DFT results

ZnMg₂STe₂ (space group P3m1); r2SCAN; computed E_gap: 1.01 eV
Al₂YLaO₆ (space group R32), 8 GPa; PBE; computed E_gap: 4.56 eV
SrO (space group Fm3̄m), at the lattice parameters of BaO; r2SCAN; computed E_gap: 3.18 eV; vs experimental value: unstrained SrO (NaCl type, Fm-3m): band gap = 6.0 eV (approximate)
SnZnO₃ (space group C2/m), +1.6% biaxial strain in (100), no Poisson relaxation; PBE0@PBE; computed E_gap: 2.92 eV; vs experimental value: unstrained SnZnO3 (R-3): optical gap = 3.7 eV (at an unstated temperature, by optical absorption)
Hg₂TeS (space group Fmmm); HSE06; computed E_gap: 0.00 eV
HfZrGe2O8 (space group Pmmm), +2% biaxial strain in the (001) plane; r2SCAN0; computed E_gap: 3.32 eV
SnGe₃Se₂Te₂ (space group Pm); PBE0@PBE; computed E_gap: 1.17 eV
Au₂PtAg (space group P6̄m2); LDA (VWN); computed E_gap: 0.00 eV